As measured, Sn2Nb2O7 (pyrochlore, cubic, Fd-3m) has a band gap of 2.22 eV (powder, UV-vis diffuse reflectance).
Q: What does r²SCAN give for monoclinic Sn2Nb2O7 [C2/c]?
A: The calculated least direct gap is 2.56 eV and the calculated band gap with spin-orbit coupling is 2.31 eV.